Calculated properties

| formula | space group | system | method | remark | result | experimental value |
|---|---|---|---|---|---|---|
| orthorhombic NbTaK2O6 | No. 25 | - | MACE-MPA-0 (machine-learned potential) | - | average volume per atom 13.4 Å^3/atom | - |
| α-LiFeO2-type lithium indium oxide | - | +3.6% biaxial strain in the (100) plane, other dimensions held | HSE06@PBE | - | calculated VBM–CBM gap 3.00 eV | LiInO2 (I41/amd): optical gap = 4.0 eV (from a Tauc plot, at an unstated temperature, by diffuse reflectance, on a powder) |
| orthorhombic Ta3NbSi4 | No. 47 | - | PET-OMat-S (machine-learned potential) | - | bulk modulus B 166 GPa | - |
| hexagonal GaInN2 | No. 186 | - | GW (G0W0@PBE) | - | calculated VBM–CBM gap 0.83 eV | In0.5Ga0.5N (alloy, wurtzite, P63mc): band gap = 1.75 eV (film, 295 K, optical absorption) |
| tetragonal GaScCdC2 | No. 115 | - | r²SCAN | without LO-TO splitting | highest phonon wavenumber at q = 0 (without LO–TO splitting) 474 cm⁻¹ | - |
| monoclinic Al3Ga3In2N8 | No. 6 | Pm order with 43% unlike pairs | LDA | doubtful: it includes the strain energy of another functional's geometry | formation energy -0.88 eV/atom | - |
| monoclinic Ru4YLaP4 | No. 12 | - | PBE | - | calculated VBM–CBM gap 0.00 eV | - |
| trigonal Mg8S7Se | No. 156 | - | r²SCAN | - | electron effective mass 0.27 m_e | - |
| orthorhombic ZrSi2O6 | No. 21 | -1% uniaxial strain along [010] | PBEsol | - | elastic strain energy 0.422 meV per atom; axial stress under uniaxial loading (tensile positive) -0.675 GPa | - |
| beta-Si3N4 | P63/m | +0.75% uniaxial strain along [0001] | PBE | - | mean ε_trans -0.134 % | - |
| HfMn6Sn6 | P6/mmm | - | r²SCAN | - | electronic DOS in a window of about ±0.4 eV centered on the Fermi energy 0.672 states/eV per atom; electron spin polarization in an energy window around EF -38.45 %; largest atomic spin magnetic moment 3.607 μB | ordered moment = 2.18 μB (powder, for Mn, 2 K, neutron diffraction) |
| η2-CuAl | - | - | PW91 | - | electronic DOS in a window of about ±0.2 eV centered on the Fermi energy 0.198 states/eV per atom | - |
| trigonal niobium disulfide | No. 164 | on the lattice of PtS2 | r²SCAN+rVV10 | doubtful: it relaxed to a cell whose proportions differ from the given one's by over 8% | electronic DOS in a window of about ±0.2 eV centered on the Fermi energy 0.826 states/eV per atom; average band velocity magnitude at EF 3.580 10⁵ m/s | - |
| cubic CsPbBr3 | Pm-3m | - | PBEsol | - | calculated VBM–CBM gap 1.45 eV | - |
| SiGe5N8 | Cc | - | r²SCAN | - | average volume per atom 12.0 Å^3/atom | - |
| BaSnTe2 | R-3m | - | MACE-MPA-0 (machine-learned potential) | - | shear modulus (VRH average) 18.79 GPa; E_Hill 47.47 GPa; second-order elastic constant C11 56.84 GPa; second-order elastic constant C12 16.98 GPa; second-order elastic constant C13 25.05 GPa; second-order elastic constant C33 53.04 GPa | - |
| monoclinic AgCo2Li3O6 | No. 12 | - | PBEsol | - | formation energy -1.32 eV/atom | - |
| gallium arsenide | - | +1% uniaxial strain along [111] | MACE-MPA-0 (machine-learned potential) | - | lowest q = 0 optical phonon frequency ν_opt (minus sign if imaginary) 244.2 cm⁻¹ | - |
| trigonal MnBSbO5 | No. 152 | - | PBE+U | - | net magnetic moment μ 0.21 Bohr magnetons per atom | - |
| monoclinic PbZrSr2O6 | No. 12 | - | LDA | - | calculated direct band gap 1.950 eV | - |
| tetragonal Sn4PbS5 | No. 139 | - | PBEsol | - | average volume per atom 24.0 Å^3/atom | - |
| monoclinic ZrHf2CN2 | No. 5 | C2 order | r²SCAN | doubtful: it includes the strain energy of another functional's geometry | formation energy -1.77 eV/atom | - |
| cubic niobium nitride | No. 216 | on the lattice of HfN | optB88-vdW | - | electronic DOS in a window of about ±0.2 eV centered on the Fermi energy 0.795 states/eV per atom | - |
| GeBi2Te4 | - | sheet | LDA | doubtful | EA 5.01 eV | - |
| BiAlO3 | R-3c | - | PBE+D3(BJ) | - | calculated direct band gap 2.695 eV | - |
| hexagonal SbTaP2I2 | No. 187 | at 1 GPa | PBE+D3(BJ) | - | electronic DOS in a window of about ±0.2 eV centered on the Fermi energy 0.423 states/eV per atom | - |
| trigonal In3ScO6 | No. 164 | +1.6% uniaxial strain along [11-20] | PBE | - | elastic strain energy 1.194 meV per atom; axial stress under uniaxial loading (tensile positive) 1.817 GPa | - |
| tetragonal HgMn2Te3 | No. 119 | spins ferromagnetic | r²SCAN | - | average volume per atom 33.2 Å^3/atom | - |
| purple plague (AuAl2) | No. 225 | at 12 GPa | PET-OMat-S (machine-learned potential) | - | average volume per atom 16.8 Å^3/atom | AuAl2 (Fm-3m) at ambient pressure: volume = 18.00 Å³/atom (diffraction) |
| YGaSn | P-62m | - | SevenNet-l3i5 (machine-learned potential) | - | formation energy -0.55 eV/atom | - |
| ScLi2 | I4/mmm | - | PET-OMat-S (machine-learned potential) | - | average volume per atom 20.3 Å^3/atom | - |
| orthorhombic Sn5CdSe6 | No. 35 | - | rVV10 | - | formation energy -0.33 eV/atom | - |